First-principles data

Formula	Symmetry	Case	Method	Remark	Result	experiment
La6IrO12	R-3	-	HSE06	-	theoretical band gap 0.5 eV	-
AlNbO₄	P2/c	-	TPSS	-	theoretical smallest direct gap 3.508 eV	-
MgGeH₆	R-3	-	SevenNet-l3i5 (machine-learned potential)	-	incompressibility 20 GPa	-
C₂₄H₁₂B₂N₄S₄	P-1	under 1.5 GPa	rVV10	-	volume per atom 11 Å³ per atom	C24H12B2N4S4 (P-1) at ambient pressure: volume = 12.65 Å³/atom (173 K, diffraction)
MgScAlTe₄	I-4	-	PBEsol	-	harmonic average of the effective mass of holes over crystal directions 0.992 m_0	-
Hf₅TiC₂N₄	C2/m	+1% (001) biaxial strain	PET-MAD-S 1.6 (machine-learned potential)	-	volume per atom 12 Å³ per atom	-
ScTi₅N₆	C2/m	under 4 GPa	r2SCAN	-	D(E) averaged from about 0.4 eV below to about 0.4 eV above EF 0.373 states/eV per atom	-
BaNiO₂	P3₁21	↑↑↓ spin order	r2SCAN	-	maximum spin magnetic moment on a single atom 1.423 μB	-
FePb₂TaO₆	I4/m	-	r2SCAN	not the ground state	formation enthalpy -2.0 eV per atom	-
KGaBr₆	P1	uniaxial [001] strain of -3%	PBEsol	-	volume per atom 37 Å³ per atom	-
CaZr2Mo	P4/mmm	-	TM	-	formation enthalpy 0.2 eV per atom	-
FeCd2SeTe2	C2/m	on the lattice of FeGe2SeTe2	PBEsol	doubtful: the cell's symmetry or starting geometry may have kept it from a lower structure	net magnetic moment μ 0.0 Bohr magnetons per atom	-
WSnS4	Cm	-	rev-vdW-DF2	-	D(E) averaged from about 0.2 eV below to about 0.2 eV above EF 0.348 states/eV per atom	-
NiAg4	Immm	-	HSE06	-	theoretical band gap 0.0 eV	-
Zr₂GeAsTe₂	P-4m2	-	MS-PBEl	-	D(E) averaged from about 0.2 eV below to about 0.2 eV above EF 0.315 states/eV per atom	-
Cu2ZnSiTe4	Aem2	-	HSE06	doubtful: it includes the strain energy of another functional's geometry	formation enthalpy -0.2 eV per atom	-
Zr3CrAl3Si2	P-62m	-	PBEsol	-	D(E) averaged from about 0.2 eV below to about 0.2 eV above EF 0.704 states/eV per atom; spin polarisation in the vicinity of the Fermi level -22.95 %; arithmetic mean of the Voigt and Reuss shear moduli 80.50 GPa; Hill-averaged Young's modulus 201.6 GPa; single-crystal elastic constant C11 220.8 GPa; single-crystal elastic constant C12 81.14 GPa	-
K2AlGaSe4	P1	-	PBEsol	-	volume per atom 29 Å³ per atom	-
CuNiSbS3	P212121	+0.5% biaxial strain in the (001) plane	HSE06	-	theoretical smallest direct gap 1.439 eV	-
Co5Ru4Ni	P3m1	-	PBEsol	doubtful	formation enthalpy 0.1 eV per atom	-
Zr₄PdPtNi₂Si₄	Pm	-	PBEsol	-	formation enthalpy -0.9 eV per atom	-
Ba₄Zn₂PNAs₂	Pm	-1.5% (001) biaxial strain	HSE06	-	theoretical smallest direct gap 1.115 eV	-
KAgH₃	I4/mmm	-	HSEsol	doubtful	effective mass of electrons 0.18 m_0	-
Co2Ag	I4/mmm	-	r2SCAN	doubtful: it relaxed to a cell whose proportions differ from the given one's by over 8%	incompressibility 143 GPa	-
Na₂O	Fd-3m	+1% (111) biaxial strain	PET-OMAD-S+D3(BJ) (machine-learned potential)	-	volume per atom 40 Å³ per atom	unstrained Na2O (Fm-3m): volume = 14.25 Å³/atom (diffraction)
MnSe	P63/mmc	spins parallel	mBEEF	doubtful: it relaxed to a cell whose proportions differ from the given one's by over 8%	net magnetic moment μ 2.5 Bohr magnetons per atom	-
VIrCoSn	F-43m	-	PBEsol	-	theoretical band gap 0.0 eV	-
Ta₂O₅	C2/m	uniaxial [001] strain of +0.8%	r2SCAN	doubtful: it relaxed to a cell whose proportions differ from the given one's by over 8%	effective mass of electrons 0.76 m_0	-
La₂Fe₂O₃S₂	I4/mmm	FM	PBEsol	-	D(E) averaged from about 0.2 eV below to about 0.2 eV above EF 0.568 states/eV per atom; spin polarisation in the vicinity of the Fermi level -18.35 %; maximum spin magnetic moment on a single atom 2.947 μB	La2Fe2O3S2 (anti-Sr2MnO2Mn2Sb2 type, tetragonal, I4/mmm): ordered moment = 3.3 μB (for Fe, 1.8 K, neutron powder diffraction)
SnSbTe₃	R-3	-	rev-vdW-DF2	-	density ρ 6.021 g/cm³; average nearest-neighbor distance 2.860 Å; lattice constant a 7.448 Å; cell length c 21.47 Å; average Sb-site bond length (6 nearest neighbors) 3.139 Å	-
Cd₃Be₂STe₄	Cm	+4.5% shear deformation between [010] and [100]	HSE06	-	average nearest-neighbor distance 2.475 Å; smallest first-neighbour distance of cadmium 2.564 Å; first-shell Cd bond distance (max.) 2.864 Å	-
IrMn7	Fm-3m	-1% uniaxial strain along [001]	MACE-MPA-0 (machine-learned potential)	-	E_strained − E_unstrained 0.432 meV/atom; uniaxial stress (tension positive) -1.139 GPa	-